With PBEsol, quasi-harmonic to first order, we obtain for ScSbO4 [Cmmm, orthorhombic] an orientationally averaged linear TEC α at T = 300 K (GGA-PBEsol) of 4.4 10⁻⁶/K, an average linear thermal expansion coefficient from 300 to 1000 K calculated with PBEsol of 5.8 10⁻⁶/K, an average Grüneisen parameter at 300 K (PBEsol) of 0.87 and a thermal pressure coefficient αK_T at 300 K (PBEsol) of 2.26 MPa/K.
With PBEsol, quasi-harmonic to first order, we obtain for Zn5Be4Fe3Si6O24 [P1, triclinic] an orientationally averaged linear TEC α at T = 300 K (GGA-PBEsol) of 1.7 10⁻⁶/K, an average linear thermal expansion coefficient from 300 to 1000 K calculated with PBEsol of 3.6 10⁻⁶/K, an average Grüneisen parameter at 300 K (PBEsol) of 0.28 and a thermal pressure coefficient αK_T at 300 K (PBEsol) of 0.70 MPa/K.
With PBEsol, quasi-harmonic to first order, we obtain for Na5Sr6Mg7 [P-3m1] an orientationally averaged linear TEC α at T = 300 K (GGA-PBEsol) of 29.6 10⁻⁶/K, an average Grüneisen parameter at 300 K (PBEsol) of 1.26 and a thermal pressure coefficient αK_T at 300 K (PBEsol) of 1.51 MPa/K.
With PBEsol, quasi-harmonic to first order, we obtain for CaPtO3 [Cmcm, orthorhombic] an orientationally averaged linear TEC α at T = 300 K (GGA-PBEsol) of 7.8 10⁻⁶/K, an average linear thermal expansion coefficient from 300 to 1000 K calculated with PBEsol of 9.3 10⁻⁶/K, an average Grüneisen parameter at 300 K (PBEsol) of 1.34 and a thermal pressure coefficient αK_T at 300 K (PBEsol) of 3.72 MPa/K. Measurements on it find a Grüneisen parameter of 1.16 (291 K, expansion and compression by neutron powder diffraction).
With PBEsol, quasi-harmonic to first order, we obtain for Na5Ca4(AsO4)4F [I-4] an orientationally averaged linear TEC α at T = 300 K (GGA-PBEsol) of 19.9 10⁻⁶/K, an average Grüneisen parameter at 300 K (PBEsol) of 1.55 and a thermal pressure coefficient αK_T at 300 K (PBEsol) of 3.85 MPa/K.
With PBEsol, quasi-harmonic to first order, we obtain for TlRaO3 [Pm-3m] an orientationally averaged linear TEC α at T = 300 K (GGA-PBEsol) of 25.5 10⁻⁶/K, an average Grüneisen parameter at 300 K (PBEsol) of 3.10 and a thermal pressure coefficient αK_T at 300 K (PBEsol) of 7.28 MPa/K.